Computed values

Compound  Space group  System  Method  Remark  Result  experiment
alpha-Ti  P63/mmc, hexagonal  -2.4% biaxial strain in the (0001) plane  SevenNet-0 (machine-learned potential)  -  volume 17 Å³/atom  unstrained Ti (P63/mmc): volume 17.64 Å³/atom (diffraction)
SnCuO2  -  isolated sheet, +4.5% uniaxial strain in its plane, at right angles to a shortest lattice vector, other dimensions held  PBE  -  energy relative to the unstrained cell 11.77 meV/atom; uniaxial stress, positive in tension 2.368 N/m  -
ZnCd2WN4  Pc, monoclinic  -0.75% biaxial strain in the (001) plane  PBE  -  mean electron mass 0.77 m_e  -
HfGeO4  Cmmm, orthorhombic  -  PBE  -  hole mass (harmonic mean over directions) 1.795 m_e  -
CdTeMoO6  -  isolated sheet  PBE  -  electron affinity 4.6 eV  -
Hf5ZrN6  P-6m2, hexagonal  -3.6% biaxial strain in the (11-20) plane  WC  -  density of states within about 0.4 eV of the Fermi level 0.216 states/eV per atom  -
BaSrHf2O6  P4/mmm, tetragonal  +1% uniaxial strain along [001]  AM05  -  mean electron mass 0.46 m_e  -
ZrTiSeS3O2  -  sheet, +2% biaxial strain in its plane  PET-OMat-S (machine-learned potential)  -  energy relative to the unstrained cell 5.594 meV/atom; mean in-plane stress, positive in tension 2.010 N/m  -
ZnSnO2  P4mm, tetragonal  at 2 GPa  PBE+D3(BJ)  doubtful  hole mass (harmonic mean over directions) 0.600 m_e  -
Li4TiO4  Cmcm  -1% uniaxial strain along [001]  PBE  doubtful  hole mass (harmonic mean over directions) 2.358 m_e  -
RuNiSi2  P21, monoclinic  -2.4% biaxial strain in the (001) plane  PBEsol  doubtful  energy relative to the unstrained cell 17.52 meV/atom  -
HfN  P63/mmc, hexagonal  -  PBE  -  density of states within about 0.2 eV of the Fermi level 0.258 states/eV per atom  -